Calculated properties

Calculations on SnCO₄ (space group I4̄, No. 82) with revPBE yield a bulk modulus B of 43 GPa.
Calculations on Zn₂Al₅ (space group C2/m, No. 12) with PBE yield a bulk modulus B of 75 GPa.
Calculations on Ba₃HfO₅ (space group I4/mcm, No. 140) with SevenNet-l3i5 (machine-learned potential) yield a bulk modulus B of 57 GPa.
Calculations on HfC (space group Fm3̄m, No. 225) (in the TiC lattice) with PET-OMat-S (machine-learned potential) yield a bulk modulus B of 521 GPa. Measurements on unstrained HfC (B1 NaCl, Fm-3m) find a bulk modulus of 242 GPa (298 K).
Calculations on Hg₈S₃Se₃Te₂ (space group P3m1, No. 156) with Stillinger-Weber (force field) yield a bulk modulus B of 53 GPa.
With rev-vdW-DF2, we obtain for fcc Ru a bulk modulus B of 326 GPa. Experiment gives Ru (P63/mmc) a bulk modulus of 320.8 GPa (300 K).
With MACE-MPA-0+D3(BJ) (machine-learned potential), we obtain for cubic Ba₂BiSbO₆ a bulk modulus B of 130 GPa.
With MACE-MPA-0 (machine-learned potential), we obtain for NiPd (space group P4/mmm) (P4/mmm order with 22% unlike pairs) a bulk modulus B of 176 GPa.
With PBEsol, we obtain for Ge3SSe2 (space group Immm) a bulk modulus B of 68 GPa.
Calculations on BaTiTe₃ (space group P6₃/mmc, No. 194) with SevenNet-l3i5 (machine-learned potential) yield a bulk modulus B of 38 GPa.
Calculations on Zr₃Mg (space group Pm3̄n, No. 223) with SevenNet-0 (machine-learned potential) yield a bulk modulus B of 76 GPa.
Calculations on Ti2N2O (space group Cmc21) with MACE-MPA-0 (machine-learned potential) yield a bulk modulus B of 69 GPa.
With PBE, we obtain for BaMg2Bi2 (space group P-3m1) (on the lattice of BaMg2Sb2) a bulk modulus B of 41 GPa.
With SevenNet-0 (machine-learned potential), we obtain for Zr₂TiC (space group P6₃/mmc, No. 194) a bulk modulus B of 105 GPa.
Calculations on Fe4Pd (space group I4/mmm) with PET-OMat-S (machine-learned potential) yield a bulk modulus B of 169 GPa.
Calculations on rock-salt TiN (space group Fm3̄m, No. 225) with PET-OMat-S (machine-learned potential) yield a bulk modulus B of 278 GPa. As measured, it has a bulk modulus of 282 GPa (powder, radial X-ray diffraction in a diamond-anvil cell at 54.7 degrees).
With PBE, we obtain for double perovskite Ba₂LuNbO₆ a bulk modulus B of 142 GPa.
With PET-OMat-S (machine-learned potential), we obtain for Fe (space group Fm-3m) a bulk modulus B of 107 GPa. In the lab, Fe (Im-3m) shows a bulk modulus of 167 GPa (298 K).
Calculations on CsCl-type TaW with PBE yield a bulk modulus B of 247 GPa.
With PET-OMat-S (machine-learned potential), we obtain for MnFe₂Ni₃ (space group P4/mmm, No. 123) a bulk modulus B of 153 GPa.
With PBE, we obtain for cubic Laves phase LuAl₂ (in the ScAl₂ lattice) a bulk modulus B of 108 GPa.
With PBEsol, we obtain for Ca₂ZrTiO₆ (space group P4mm, No. 99) a bulk modulus B of 109 GPa.
Calculations on Hg₅Se₂Te₃ (space group I4̄m2, No. 119) with PET-OMAD-S (machine-learned potential) yield a bulk modulus B of 44 GPa.
With PBEsol, we obtain for Mg₃Hg₃Se₂Te₄ (space group P3m1, No. 156) a bulk modulus B of 41 GPa.